## defect chalcopyrite mercury indium selenide
HSE06@PBE results
calculated direct band gap: 1.297 eV
expt.: band gap 1.45 eV

## GaAl2P3 [P3m1], +0.8% uniaxial strain along [0001]
HSE results
calculated electronic band gap: 2.3 eV

## Mn2Fe2Al7 [C2/m]
GGA-PBEsol results
formation energy: -0.3 eV/atom

## CaNiCl6 [R-3]
GGA-PBEsol results
elastic constant C33: 57.61 GPa
elastic constant C44: 16.32 GPa
longitudinal acoustic velocity (polycrystalline average): 4.046 km s⁻¹
shear sound speed (polycrystalline): 2.015 km s⁻¹
elastic Debye temperature θD: 240.1 K

## C20H18F2N2O4 [P-1], at 1 GPa
rVV10 results
maximum distance from O to its first-shell neighbors: 1.268 Å
ΔV/V0: -4.847 %

## BaSr5ZrO8 [Immm]
r²SCAN results
calculated direct band gap: 3.836 eV

## Sr2YScPd4Zn4 [C2/m]
HSE results
N(E) within ~0.4 eV of EF: 0.506 states/eV per atom

## BeZnSi2P4 [Aem2]
LAK results
remark: doubtful: it includes the strain energy of another functional's geometry
formation energy: -0.4 eV/atom

## zinc blende ZnTe
r²SCAN results
directionally averaged hole effective mass (harmonic mean): 0.226 m₀
expt.: hole mass 0.6 m_e (zinc blende, single value)

## ZrTa5Si4 [P4/m]
GGA-PBEsol results
formation energy: -0.6 eV/atom

## BiBr3 [P21/c], -0.5% uniaxial strain along [010]
rev-vdW-DF2 results
electron band mass: 0.59 m₀

## Ti3Ru2In3 [P-62m]
SevenNet-0 (machine-learned potential) results
elastic constant C11: 114.6 GPa
elastic constant C12: 114.2 GPa
elastic constant C13: 88.65 GPa
elastic constant C33: 131.2 GPa
elastic constant C44: 23.17 GPa

## ScMnTiSi2 [C2/m]
r²SCAN results
formation energy: -0.6 eV/atom

## CuC2N3 [Cmcm], +3.6% shear strain between [001] and [100]
r²SCAN+D3(BJ) results
electron band mass: 0.37 m₀

## CsRbAgBi [Ama2]
SCAN results
calculated direct band gap: 1.014 eV

## In5NAs4 [I4/mmm]
GGA-PBEsol results
N(E) within ~0.2 eV of EF: 0.460 states/eV per atom

## SrMgPd2Hg [I-4m2]
HSE results
remark: without LO-TO splitting
highest phonon wavenumber at q = 0 (without LO–TO splitting): 205 cm⁻¹

## Hf2Mn3Fe [R-3m]
PET-OMat-S (machine-learned potential) results
bulk modulus B0: 148 GPa

## V2In2C [P63/mmc]
PET-OMat-S (machine-learned potential) results
G_VRH: 64.03 GPa
Young's modulus E in the Hill approximation: 160.6 GPa
elastic constant C11: 195.6 GPa
elastic constant C12: 49.57 GPa
elastic constant C13: 62.20 GPa
elastic constant C33: 246.7 GPa

## C6H8N8O8 [C2/m], at 4.5 GPa
PET-OMAD-S+D3(BJ) (machine-learned potential) results
atomic volume: 8 Å³/atom
expt.: C6H8N8O8 (C2/m) at ambient pressure: volume 9.69 Å³/atom (294 K, diffraction)

## Cd3SnTe4 [Pm-3m]
rSCAN results
calculated electronic band gap: 0.0 eV

## tin (Sn) [P6_3/mmc]
PET-OMat-S (machine-learned potential) results
elastic constant C44: 15.75 GPa
Poisson's ratio νH in the Hill approximation: 0.277
theoretical Vickers hardness (Hv, empirical model): 2.761 GPa
longitudinal acoustic velocity (polycrystalline average): 3.325 km s⁻¹
shear sound speed (polycrystalline): 1.848 km s⁻¹
elastic Debye temperature θD: 184.2 K
expt.: Sn (I41/amd): Poisson's ratio 0.36, longitudinal speed of sound 3.3 km/s (isotropic), transverse speed of sound 1.67 km/s (293 K, isotropic solid); Sn (bct, I41/amd): Vickers hardness 5 kgf/mm² (annealed); Sn (phase not stated): Debye temperature 199 K (limit as T approaches 0 K)

## HfSi3O8 [C2/m]
GGA-PBEsol results
electron band mass: 0.85 m₀

## Pd4Ag5 [C2/m], +1.5% biaxial strain in the (001) plane, other dimensions held
r²SCAN results
N(E) within ~0.2 eV of EF: 0.315 states/eV per atom
energy difference ΔE with respect to the unstrained lattice: 6.410 meV/atom
mean biaxial stress (tension positive): 4.106 GPa